{"compound": "HfPt2S2Se4", "space_group": "P3m1", "method": "HSE06+D3", "lattice parameter along the a axis [Å]": 3.661, "unit-cell parameter c [Å]": 16.95, "mass density [g/cm³]": 8.006, "mean distance to the closest neighbouring atom [Å]": 2.497, "minimum distance from Pt to its nearest neighbors [Å]": 2.415, "longest Pt–neighbour distance in the first coordination sphere [Å]": 2.489}
{"compound": "Ti3Nb2V2N7", "space_group": "R3m", "system": "+1.5% biaxial strain in the (0001) plane", "method": "r²SCAN", "lattice parameter along the a axis [Å]": 3.043, "unit-cell parameter c [Å]": 51.17, "mass density [g/cm³]": 6.426, "mean distance to the closest neighbouring atom [Å]": 2.120, "minimum distance from V to its nearest neighbors [Å]": 2.076, "longest V–neighbour distance in the first coordination sphere [Å]": 2.114}
{"compound": "Ta-Nb compound Ta₂Nb₉", "space_group": "C2/m", "system": "under uniaxial strain of +4.5% in the [001] direction", "method": "r²SCAN", "lattice parameter along the a axis [Å]": 13.81, "lattice parameter b [Å]": 4.497, "unit-cell parameter c [Å]": 7.502, "mass density [g/cm³]": 9.992, "mean distance to the closest neighbouring atom [Å]": 2.786, "minimum distance from Nb to its nearest neighbors [Å]": 2.782}
{"compound": "PbCdF4", "space_group": "P4/mmm", "system": "at 15 GPa", "method": "HSE06", "lattice parameter along the a axis [Å]": 3.802, "unit-cell parameter c [Å]": 5.587, "mass density [g/cm³]": 8.135, "mean distance to the closest neighbouring atom [Å]": 2.315, "minimum distance from F to its nearest neighbors [Å]": 2.291, "longest F–neighbour distance in the first coordination sphere [Å]": 2.688}
{"compound": "CrPd5Te", "space_group": "P4/mmm", "method": "r²SCAN", "lattice parameter along the a axis [Å]": 3.977, "unit-cell parameter c [Å]": 7.484, "mass density [g/cm³]": 9.986, "mean distance to the closest neighbouring atom [Å]": 2.710}
{"compound": "Ta-Rh-Co-Pt compound TaRhCoPt", "space_group": "Pmmm", "method": "PBEsol", "lattice parameter along the a axis [Å]": 3.736, "lattice parameter b [Å]": 3.822, "unit-cell parameter c [Å]": 3.863, "mass density [g/cm³]": 16.19, "mean distance to the closest neighbouring atom [Å]": 2.673, "minimum distance from Ta to its nearest neighbors [Å]": 2.673}
{"compound": "Nb-Cu-Al compound Nb₅CuAl₄", "space_group": "P4/mmm", "system": "under biaxial strain of -0.8% in the (110) plane", "method": "r²SCAN", "lattice parameter along the a axis [Å]": 2.816, "unit-cell parameter c [Å]": 20.45, "mass density [g/cm³]": 6.513, "mean distance to the closest neighbouring atom [Å]": 2.792, "minimum distance from Cu to its nearest neighbors [Å]": 2.737, "longest Cu–neighbour distance in the first coordination sphere [Å]": 2.816}
{"compound": "post-perovskite Fe2O3", "space_group": "Cmcm", "system": "+2.4% biaxial strain in the (010) plane", "method": "r²SCAN", "lattice parameter along the a axis [Å]": 2.901, "lattice parameter b [Å]": 9.252, "unit-cell parameter c [Å]": 7.380, "mass density [g/cm³]": 5.354, "mean distance to the closest neighbouring atom [Å]": 2.011, "minimum distance from O to its nearest neighbors [Å]": 2.002, "experiment": "unstrained Fe2O3 (hexagonal, R-3c): density = 5.24 g/cm³"}
{"compound": "titanium platinum silicide (Ti₃PtSi₄)", "space_group": "Pm", "system": "under uniaxial strain of +0.75% in the [001] direction", "method": "r²SCAN", "lattice parameter along the a axis [Å]": 4.912, "lattice parameter b [Å]": 3.702, "unit-cell parameter c [Å]": 6.508, "mass density [g/cm³]": 6.329, "mean distance to the closest neighbouring atom [Å]": 2.463, "minimum distance from Si to its nearest neighbors [Å]": 2.419}
{"compound": "Sc6Zn6SnPb2", "space_group": "C2/m", "method": "r²SCAN", "lattice parameter along the a axis [Å]": 7.975, "lattice parameter b [Å]": 13.64, "unit-cell parameter c [Å]": 5.449, "mass density [g/cm³]": 6.729, "mean distance to the closest neighbouring atom [Å]": 2.685, "lattice angle β of the conventional cell [°]": 95.57}
{"compound": "ordered GaTe₀.₅S₀.₅", "space_group": "P4/mmm", "system": "P = 3 GPa", "method": "r²SCAN", "lattice parameter along the a axis [Å]": 3.890, "unit-cell parameter c [Å]": 5.510, "mass density [g/cm³]": 5.957, "mean distance to the closest neighbouring atom [Å]": 2.751, "minimum distance from S to its nearest neighbors [Å]": 2.751, "longest S–neighbour distance in the first coordination sphere [Å]": 2.755}
{"compound": "Mn2Pd3Ge", "space_group": "P-3m1", "system": "at 6 GPa", "method": "r²SCAN", "lattice parameter along the a axis [Å]": 4.326, "unit-cell parameter c [Å]": 5.320, "mass density [g/cm³]": 9.665, "mean distance to the closest neighbouring atom [Å]": 2.648, "avg. NN distance at the Pd site (8 neighbors) [Å]": 2.653}
{"compound": "M'-lutetium orthotantalate", "space_group": "P2/c", "system": "under biaxial strain of +1% in the (100) plane", "method": "r²SCAN", "lattice parameter along the a axis [Å]": 5.038, "lattice parameter b [Å]": 5.477, "unit-cell parameter c [Å]": 5.304, "mass density [g/cm³]": 9.584, "mean distance to the closest neighbouring atom [Å]": 1.975, "minimum distance from Lu to its nearest neighbors [Å]": 2.247, "experiment": "LuTaO4 (M'-type fergusonite, P2/a, P2/c): a = 5.237, b = 5.424, c = 5.058 Å (ceramic, P2/a setting, powder XRD, on the paper's own axes); unstrained LuTaO4 (phase not stated): density = 9.75 g/cm³"}
{"compound": "AuRbH₂S₂", "space_group": "Pm", "method": "r²SCAN", "remark": "doubtful", "lattice parameter along the a axis [Å]": 4.681}
{"compound": "ordered KTa₀.₅Nb₀.₅O₃", "space_group": "Cm", "system": "under uniaxial strain of +2% in the [001] direction", "method": "r²SCAN", "lattice parameter along the a axis [Å]": 5.635, "lattice parameter b [Å]": 5.632, "unit-cell parameter c [Å]": 8.157, "mass density [g/cm³]": 5.748, "mean distance to the closest neighbouring atom [Å]": 2.086, "minimum distance from O to its nearest neighbors [Å]": 1.877}
{"compound": "LuYCl₂Br₄", "space_group": "C2", "system": "under biaxial strain of +0.75% in the (001) plane", "method": "HSE06+D3", "lattice parameter along the a axis [Å]": 7.150, "lattice parameter b [Å]": 12.04, "unit-cell parameter c [Å]": 6.962, "mass density [g/cm³]": 3.837, "mean distance to the closest neighbouring atom [Å]": 2.688, "minimum distance from Y to its nearest neighbors [Å]": 2.645}